Computed values

Crystal; Space group; System; Functional; Remark; Highest Γ-point phonon frequency [cm⁻¹]; measured
V2O5; P-1; +2% uniaxial deformation along [100]; HSE06+D3(BJ); without LO-TO splitting; 1107; unstrained V2O5 (Pmmn): highest zone-centre phonon 992 cm⁻¹ (Raman spectroscopy)
MnGaSi; I4/mmm; under biaxial strain of +1% in the (001) plane; r2SCAN meta-GGA; without LO-TO splitting; 476; -